[MS-B86bl] MoSi2-type Ti2Pd in I4/mmm: average volume per atom = 16.0 Å³ per atom; vs measured: volume = 16.00 Å³/atom (diffraction)
[PBEsol] KInMo2O8 (potassium indium molybdenum oxide) in P-3m1: average volume per atom = 17.8 Å³ per atom; vs measured: KInMo2O8 (Pnma): volume = 15.81 Å³/atom (diffraction)
[PBEsol+SOC] copper monosulfide in Fm-3m: average volume per atom = 13.9 Å³ per atom; vs measured: CuS (P63/mmc): volume = 17.04 Å³/atom (diffraction)
[r²SCAN] Ga4BAs5 in R3m: average volume per atom = 21.0 Å³ per atom
[LDA] NaCl-type sodium bromide, -1% uniaxial strain along [110]: average volume per atom = 24.5 Å³ per atom; vs measured: unstrained NaBr (Fm-3m): volume = 26.65 Å³/atom (305 K, diffraction)
[PET-MAD-S 1.6 (machine-learned potential)] ordered V2BSn0.5Ge0.5 in P-6m2: average volume per atom = 13.1 Å³ per atom
[LDA] ordered Cd0.2Zn0.8S0.8Se0.2 in I-4m2: average volume per atom = 20.4 Å³ per atom
[r2SCAN+D3(BJ)-ATM] ordered W0.25Mo0.75C in P-6m2: average volume per atom = 10.3 Å³ per atom
[HSE06] NbWRu6Si4 (niobium tungsten ruthenium silicide) in I4/mmm, -0.5% uniaxial strain along [001]: average volume per atom = 13.0 Å³ per atom
[HSE06] NbV3W2 in P3m1: average volume per atom = 14.8 Å³ per atom
[PET-OMat-S (machine-learned potential)] Sr2BiI (strontium bismuth iodide) in R-3m: average volume per atom = 42.2 Å³ per atom
[rVV10] SnO in Pmn21, +2% biaxial strain in the (001) plane: average volume per atom = 20.0 Å³ per atom; vs measured: unstrained SnO (P4/nmm): volume = 18.13 Å³/atom (296 K, diffraction)
[PET-OMAD-S (machine-learned potential)] intermetallic Pd4Zn2AgSn in P4/mmm: average volume per atom = 15.1 Å³ per atom
[OFR2] intermetallic ZrAuCd2 in P4/mmm: average volume per atom = 19.7 Å³ per atom
[PBEsol] Co2AlGe2 (cobalt aluminum germanide) in P-3m1, +2% biaxial strain in the (0001) plane: average volume per atom = 13.6 Å³ per atom
[PBEsol] HfPdCuIn in F-43m, +3% biaxial strain in the (110) plane: average volume per atom = 17.1 Å³ per atom